compound, space group, system, method, V/N [A^3/atom], measured
NiPtTi2Si2, #31, -, r2SCAN, 13.9, -
Mn4NiCo3, #229, -, HSEsol, 12.2, -
GaInCu2S4, #82, +0.75% uniaxial strain parallel to [110], PBEsol, 19.5, -
ordered Mg0.25Cd0.75At2, #121, -, r2SCAN+D3(BJ), 44.0, -
palladium monogermanide (PdGe), #198, external pressure of 10 GPa, LDA, 14.3, PdGe (Pnma) at ambient pressure: volume = 15.75 Å³/atom (diffraction)
HgCu2SiSeTe3, #8, -2.4% uniaxial strain parallel to [100], PBEsol, 25.7, -
GaInSeTe, #156, "biaxial ε∥ = -1.5%, (0001) plane", vdW-DF3-opt1, 29.1, -
zinc-blende GaSb, F-43m, -3% biaxial strain in the (110) plane, PBEsol, 27.4, -
Ni3Al, Fm-3m, -, SevenNet-0 (machine-learned potential), 11.4, -
geikielite (magnesium titanate), -, -, BEEF-vdW, 10.6, volume = 10.26 Å³/atom (diffraction)
Pb2SnPd6Ca3, #71, -, r2SCAN, 19.7, -
BiNa2CsF6, #146, -, r2SCAN, 17.2, -
HgZn3S2Te2, P3m1, -, Stillinger-Weber (force field), 25.1, -
TaNb2VC4, #25, -, r2SCAN, 10.7, -
CSe2, C2/c, -, HSE06+D3(BJ), 28.2, -
CaAgAl6, P4/mmm, -, r2SCAN+SOC, 19.9, -